Computed values

With DFT-PBEsol, we obtain for a Vac_Cl^0 center (4-fold site) in thallium cobalt chloride Tl3CoCl5 [I4/mcm, tetragonal] (36 atoms/cell) (remark: doubtful: it relaxed to a cell whose proportions differ from the given one's by over 8%) a cell spin magnetic moment of 11 Bohr magnetons and a maximum site-projected spin moment of 2.233 Bohr magnetons.
With DFT (LDA), we obtain for P substituting for O (site 2 of 3) in clinopyroxene MgGeO3 [C2/c] (1 in 24) a cell spin magnetic moment of 1 Bohr magnetons and a maximum site-projected spin moment of 0.615 Bohr magnetons.
Measurements on CdI2 (P63mc) find a band gap of 3.2 eV (an indirect gap, at an unstated temperature, by optical absorption, on a single crystal). Calculations on a sheet of CdI2 [R-3m] (2 layers) with r2SCAN+D3(BJ) yield a computed energy band gap of 2.81 eV.
As measured, Ti2Pd3 (Cmcm) has a volume of 15.33 Å³/atom (diffraction). Calculations on intermetallic Ti2Pd3 [Cmcm, orthorhombic] with DFT-PBEsol yield a mean atomic volume of 15.1 Å^3/atom.
Calculations on a nanosheet of hafnium platinum selenide Hf3PtSe8 [C2/m, monoclinic] (1L) with rVV10 yield an electron affinity χ of 4.92 eV.
With DFT-PBEsol, we obtain for a Vac_Ni^0 center (13-fold site) in platinum nickel silicide PtNi3Si2 [P4mm, tetragonal] (24-atom supercell, elemental reference states) a defect formation energy of 1.30 eV.
Experimentally, Cu3AsSe4 (I-42m) has a formation enthalpy of -157.2 kJ/mol (298 K, EMF). Calculations on Cu3AsSe4 [Pmn21] with DFT-HSE06 (remark: doubtful: it includes the strain energy of another functional's geometry) yield a heat of formation of -0.23 eV per atom.
With DFT-PBEsol, we obtain for a Vac_Sn^0 center (site 1 of 2) in silver tin antimonide AgSn2Sb3 [Cc, monoclinic] (36-atom supercell, elemental reference states) (remark: doubtful: a label or description may not fit the structure that was computed) a defect formation energy of 1.04 eV.